Crystal & Space group & measured & Method & Result \\
\hline
MgCaSe2 & R3m & - & PET-OMat-S (machine-learned potential) & GH 5.86 GPa; Hill Young's modulus EH 16.67 GPa; C11 47.62 GPa; C12 28.81 GPa; C13 28.35 GPa; C33 60.16 GPa \\
BaSnO3 & Cmcm & BaSnO3 (Pm-3m): Young's modulus 244 GPa (powder, ultrasonic pulse-echo), longitudinal speed of sound 6.37 km/s (at 95% of full density, at room temperature, by ultrasonic pulse-echo, on a polycrystal), transverse speed of sound 3814 m/s (ceramic, 95% dense, ultrasonic pulse-echo); BaSnO3 (cubic, Pm-3m): shear modulus 99.9 GPa (ceramic, 298 K, about 95% dense), Poisson's ratio 0.22 (ceramic) & r2SCAN & GH 69.99 GPa; Hill Young's modulus EH 179.0 GPa; Poisson's ratio (Hill) 0.279; polycrystalline longitudinal sound velocity 5.744 km/s; shear sound speed (polycrystalline) 3.180 km/s \\